{"formula": "MgGeNBi", "sg": "P3m1", "xc": "MACE-MPA-0 (machine-learned potential)", "Voigt–Reuss–Hill shear modulus [GPa]": 11.21, "Young's modulus (Voigt–Reuss–Hill average) [GPa]": 30.27, "C11 [GPa]": 58.96, "C12 [GPa]": 29.46, "C13 [GPa]": 19.99, "C33 [GPa]": 49.31}
{"formula": "WMo3", "sg": "P2/m", "case": "+1.5% equibiaxial strain in (001)", "xc": "PBEsol", "lattice constant a [Å]": 2.761, "b-axis lattice constant [Å]": 4.500, "unit-cell parameter c [Å]": 5.142, "density ρ [g cm⁻³]": 12.47, "mean distance to the closest neighbouring atom [Å]": 2.685, "shortest bond length from Mo to its first coordination sphere [Å]": 2.683}
{"formula": "AlBN2", "sg": "P3m1", "case": "-2.4% equibiaxial strain in (0001)", "xc": "PBEsol", "lattice constant a [Å]": 2.783, "unit-cell parameter c [Å]": 4.708, "density ρ [g cm⁻³]": 3.461, "mean distance to the closest neighbouring atom [Å]": 1.628, "shortest bond length from Al to its first coordination sphere [Å]": 1.782, "maximum first-shell Al–neighbour separation r_max [Å]": 1.889}
{"formula": "B20 manganese monosilicide", "xc": "PET-OMat-S (machine-learned potential)", "compression modulus [GPa]": 155, "measured": "bulk modulus = 164 GPa"}
{"formula": "Cs2PbZnBr6", "sg": "Pmm2", "case": "at p = 3 GPa", "xc": "BLYP+D3", "remark": "doubtful: the k-points may have missed a band edge, or a crossing of bands", "computed band gap Eg [eV]": 1.47}
{"formula": "Mg2AuAgZn2", "sg": "P-6m2", "xc": "PBEsol", "computed band gap Eg [eV]": 0.00}
{"formula": "magnesium telluride", "sg": "Fm-3m", "xc": "GW (G0W0 from PBE)", "computed direct band gap [eV]": 3.056, "measured": "MgTe (F-43m): band gap = 3.5 eV (quoted in the Experimental column of Table 1)"}
{"formula": "CdZn5O6", "sg": "P31m", "xc": "MACE-MPA-0 (machine-learned potential)", "mean atomic volume [Å³/atom]": 13.1}
{"formula": "alpha-SnO", "sg": "P4/nmm", "case": "started as P4/nmm", "xc": "MACE-MPA-0 (machine-learned potential)", "remark": "doubtful: it includes the strain energy of another functional's geometry", "enthalpy of formation [eV per atom]": -1.39, "measured": "formation enthalpy = -1.47 eV/atom (291 K)"}
{"formula": "SnPS3", "case": "sheet", "xc": "optB86b-vdW", "electron effective mass [m_e]": 0.64}
{"formula": "tantalum pentoxide", "sg": "Cmmm", "case": "+1.6% uniaxial strain parallel to [010]", "xc": "PBEsol", "lattice constant a [Å]": 3.814, "b-axis lattice constant [Å]": 13.22, "unit-cell parameter c [Å]": 3.868, "density ρ [g cm⁻³]": 7.524, "mean distance to the closest neighbouring atom [Å]": 1.941, "shortest bond length from O to its first coordination sphere [Å]": 1.916, "measured": "unstrained Ta2O5 (phase not stated): density = 8.24 g/cm³"}
{"formula": "CsRb3H2Br2", "sg": "I4/mmm", "xc": "LDA", "elastic Debye temperature θD [K]": 165.7}
{"formula": "CrFeB8", "sg": "C2/m", "xc": "r²SCAN", "remark": "doubtful", "electronic DOS in a window of about ±0.2 eV centered on the Fermi energy [states/eV per atom]": 0.086}
{"formula": "LuScO2Br2", "sg": "P4mm", "case": "-1.2% biaxial strain in the (001) plane", "xc": "SevenNet-l3i5+D3(BJ) (machine-learned potential)", "energy relative to the unstrained structure [meV per atom]": 3.187, "⟨σ∥⟩ (tension positive) [GPa]": -2.312}
{"formula": "Ag2TaNbO6", "sg": "R3", "case": "+2.4% biaxial strain in the (11-20) plane", "xc": "PBEsol", "energy relative to the unstrained structure [meV per atom]": 8.960, "⟨σ∥⟩ (tension positive) [GPa]": 4.920}
{"formula": "TaNbN2", "sg": "Cm", "xc": "LDA", "mean atomic volume [Å³/atom]": 11.1}